According to DFT-r2SCAN, Na₄F₃ (R3̄m, no. 166) has a formation energy per atom of -2.48 eV atom⁻¹.
At the DFT-r2SCAN level, Ba₄Nb₂O₉ (P321, no. 150) shows a formation energy per atom of -3.18 eV atom⁻¹.
According to DFT-r2SCAN, spinel dizinc stannate (Fd3̄m, no. 227) has a formation energy per atom of -1.62 eV atom⁻¹.
According to DFT-r2SCAN, HfAl2 (Fd-3m) (no spin) has a formation energy per atom of -0.51 eV atom⁻¹.
Measurements on MgSb2O6 (P42/mnm) find a formation enthalpy of -1733 kJ/mol (at 298 K, from the Gibbs energy and entropy). According to r2SCAN+rVV10, MgSb₂O₆ (magnesium antimonate) (P3̄1m, no. 162) has a formation energy per atom of -1.95 eV atom⁻¹.
According to DFT-r2SCAN, Cd₂UO₅ (C2/c, no. 15) has a formation energy per atom of -2.29 eV atom⁻¹.
At the DFT-r2SCAN level, Ti₆Al₂C (Fm3̄m, no. 225) shows a formation energy per atom of -0.45 eV atom⁻¹.
At the DFT-r2SCAN level, Mn₇Fe (Im3̄m, no. 229) shows a formation energy per atom of 0.05 eV atom⁻¹.